| crystal | symmetry | theory | least direct gap by evGW0 [eV] | lab value |
|---|---|---|---|---|
| Cl₅Cs₆I | P4/mmm, no. 123 | evGW0 from r²SCAN | 6.81 | - |
| LaTaO₄ (lanthanum orthotantalate) | C2/c, no. 15 | evGW0 from r²SCAN | 6.77 | - |
| thallium indium sulfide-III | - | evGW0 from r²SCAN | 2.25 | TlInS2 (layered, C2/c): smallest direct gap = 2.58 eV (10 K, absorption and reflection spectroscopy) |
| AlAs₄LiSi₂ | I4̄, no. 82 | evGW0 from r²SCAN | 2.10 | - |